Simulation summary

When a Ba7I2F12(001) slab [I4/mmm] is calculated with DFT (r2SCAN), the VBM depth below vacuum is 7.2 eV.

When the (10-10) surface of Si3TeO9 [P63/m] is calculated with DFT (r2SCAN), the VBM depth below vacuum is 7.2 eV.

When the (101) surface of Y2ThSiON4 [I4/mcm] is calculated with DFT (r2SCAN), the VBM depth below vacuum is 4.8 eV.

When a WZ aluminum arsenide(10-10) slab is calculated with DFT (r2SCAN), the VBM depth below vacuum is 5.6 eV. Measurements on AlAs (F-43m) find an ionisation energy of 6 eV.

When the (001) surface of Ba4Sn3O10 (barium tin oxide) [I4/mmm] is calculated with DFT (r2SCAN), the VBM depth below vacuum is 3.9 eV.

When a Mg(BF4)F(110) slab [C2/c] is calculated with r2SCAN+rVV10, the VBM depth below vacuum is 10.8 eV.

We ran r2SCAN+rVV10 on the (110) surface of rutile SnO2 [P42/mnm] and found that its VBM depth below vacuum is 7.7 eV. In experiments on SnO2 (rutile, P42/mnm), the ionisation energy is 8.5 eV.

We ran r2SCAN+U+rVV10 on a Cs2Ni5Mn2Al2O14(001) slab [P-1] and found that its VBM depth below vacuum is 3.0 eV.

When the (100) surface of MgAl3SnN5 (magnesium aluminum tin nitride) [I-4] is calculated with DFT (r2SCAN), the VBM depth below vacuum is 5.0 eV.

We ran r2SCAN+rVV10 on the (10-10) surface of ZnBe3Te4 (zinc beryllium telluride) [P63mc] and found that its VBM depth below vacuum is 5.4 eV.

When the (111) surface of KLa2InO5 (potassium lanthanum indium oxide) [I4/mcm] is calculated with DFT (r2SCAN), the VBM depth below vacuum is 4.0 eV.

When an AuTi6O12Cl(100) slab [C2/c] is calculated with DFT (r2SCAN), the VBM depth below vacuum is 6.3 eV.